Computed values

- Ti2N2S (space group Cmc21): PBEsol Voigt–Reuss–Hill shear modulus 20.43 GPa, aggregate Young's modulus Y (VRH) 51.58 GPa, Γ-point frequency of the computational cell's topmost phonon branch 774.6 1/cm, Poisson's ratio from the Hill-averaged bulk and shear moduli 0.262, longitudinal wave velocity of the polycrystalline aggregate 4.654 km s⁻¹, polycrystalline transverse sound velocity 2.642 km s⁻¹
- hexagonal Rh3Ta(0001) (space group P6_3/mmc, hexagonal), 4.4 Å thin film: r2SCAN+SOC electron work function 4.86 eV
- tetragonal Cu2Pd3V (space group P4/mmm, tetragonal): PET-MAD-S 1.6 (machine-learned potential) (remark: without LO-TO splitting) highest Γ-point phonon frequency 265 1/cm
- rhombohedral As2Sn2Sr(11-20) (space group R-3m, rhombohedral), 4.2 Å thin film: r²SCAN CBM depth below vacuum 3.62 eV
- monoclinic As4MoP4Ta3 (space group Cm, monoclinic), W-on-Ta substitution (next to 5 As, 3 P and 3 Ta), 1-in-9 replacement: HSE06 substitution energy E_sub 1.43 eV
- orthorhombic CoGeHf(001) (space group Pnma, orthorhombic), 7.1 Å thin film: PBEsol DOS near E_F (about ±0.2 eV) 0.876 states/eV per atom
- trigonal FrH3K2(11-20) (space group P-3m1, trigonal), 8.3 Å thin film: r²SCAN surface energy per unit area 0.25 J m⁻²
- monoclinic BiCa2MnO6(010) (space group C2/m, monoclinic), 5.6 Å thin film: HSE06 (remark: not the ground state) VBM depth below vacuum 6.28 eV
- Nb5Rh (space group P2/m): LDA DOS near E_F (about ±0.4 eV) 0.877 states/eV per atom
- cubic CuPdScSn (space group F-43m, cubic): HISS DOS near E_F (about ±0.4 eV) 0.216 states/eV per atom
- orthorhombic Al3Ir2La(110) (space group Cmcm, orthorhombic), 12.3 Å thin film: r²SCAN avg. NN distance r_NN 2.571 Å, z_max − z_min of the slab's atomic positions 12.08 Å, minimum interatomic distance 2.434 Å
- tetragonal Au2BiY2(100) (space group P4/mbm, tetragonal), 7.9 Å thin film: HSE12 computed band gap 0.00 eV
- ilmenite-type ZnSnO3 (space group R-3): r2SCAN-L computed largest gap near E_F 1.897 eV, computed ε(lowest unoccupied) − ε(highest occupied) 1.897 eV [expt.: optical gap = 3.7 eV (at an unstated temperature, by optical absorption)]
- trigonal S8Sn3Ti (space group P-3m1, trigonal), Br-on-S substitution (site 3 of 4), 1-in-24 replacement: TASK (remark: doubtful: the moment doesn't fit the electron count, so bands are partly filled on this k-mesh) total spin magnetic moment of the cell 0.625 μ_B, largest on-site spin moment 0.091 μ_B
- rhombohedral MnN2Sc6Zn (space group R32, rhombohedral): r²SCAN DOS near E_F (about ±0.4 eV) 0.556 states/eV per atom, spin polarization around the Fermi energy -27.50 %, largest on-site spin moment 4.184 μ_B
- triclinic AsN3O2Si4 (space group P1, triclinic): SevenNet-0 (machine-learned potential) elastic-constant Debye temperature T_D 507.0 K
- AlV3O6 (space group Cm): r²SCAN ΔH_f -2.79 eV/atom
- orthorhombic AlN6Sc5(010) (space group Cmmm, orthorhombic), 19.8 Å thin film: r²SCAN CBM depth below vacuum 2.96 eV
- monoclinic S3SbY(010) (space group P2_1/m, monoclinic), 6.1 Å thin film: PBEsol computed band gap 1.07 eV
- tetragonal ditungsten boride (W2B) (space group I4/mcm, tetragonal): r²SCAN DOS near E_F (about ±0.4 eV) 0.501 states/eV per atom
- orthorhombic CaCuLaSe2Te (space group Cmcm, orthorhombic), Mg-on-Cu substitution, 1-in-6 replacement: r2SCAN+rVV10 substitution energy E_sub -0.19 eV
- orthorhombic Ag2In3Sn3 (space group C222, orthorhombic): r²SCAN (remark: doubtful: the k-mesh, or the interpolation on it, may be too coarse) lattice parameter along the a axis 6.451 Å, unit cell dimension b 8.984 Å, unit-cell edge length c 6.654 Å
- cubic F3Sn (space group Fm-3m, cubic): HSE06 atomic volume 20.9 Å³ per atom
- monoclinic Co2Ni3Pt2(100) (space group C2/m, monoclinic), 8.0 Å thin film: PET-OMat-S (machine-learned potential) surface energy per unit area 2.35 J m⁻²
- triclinic MgPd8Pt2 (space group P-1, triclinic), neutral Pt monovacancy, periodic cell with 33 atoms: PBEsol DOS near E_F (about ±0.4 eV) 1.276 states/eV per atom
- tetragonal AlRu2Si (space group P4/mmm, tetragonal): rVV10 (remark: doubtful: it includes the strain energy of another functional's geometry) ΔH_f -0.61 eV/atom
- trigonal AsBa3O2PSe6 (space group P3m1, trigonal): MS1 (remark: doubtful) electron effective mass 0.37 m0
- ZrBrCl (space group R3m), sheet, 3 layers: r2SCAN+D3(BJ) directional harmonic mean hole mass ⟨1/m_h*⟩⁻¹ 0.450 m0
- cubic MoNb2Ti(110) (space group Fm-3m, cubic), 11.3 Å thin film: SG4 computed band gap 0.00 eV
- monoclinic AgCaLaSe3(001) (space group P2_1/m, monoclinic), 17.9 Å thin film: HSE06 CBM depth below vacuum 3.79 eV
- trigonal molybdenum mononitride (MoN) (space group P31c, trigonal), As-on-Mo substitution (site 1 of 2), 1-in-24 replacement: AM05 (remark: doubtful: it includes the strain energy of another functional's geometry) substitution energy E_sub 4.49 eV
- Ir4Ni5 (space group I4/mmm): HSE06 DOS near E_F (about ±0.4 eV) 0.894 states/eV per atom